MoY₆O₁₂ (R-3, #148), Ti substitutional on Mo (Ti_Mo)
functional: r²SCAN, against HSE06's band edges
defect's donor level, below the conduction-band bottom: 2.72 eV
defect's acceptor level, above the valence-band top: 1.24 eV
defect's deepest level, from the nearer band edge: 1.24 eV

IrTi₈Ga₇F₄₈ (P-1, #2)
functional: r²SCAN+U
density: 4.10 g/cm³
energy above competing phases: 53 meV/atom

SrTi8Sn15O32 (Cm)
functional: r²SCANh
computed band gap: 1.81 eV

InLiO₂ (R-3m, #166)
functional: HSE06 hybrid DFT
computed band gap: 3.98 eV
measured: InLiO2 (I41/amd): optical gap 4.0 eV (from a Tauc plot, at an unstated temperature, by diffuse reflectance, on a powder)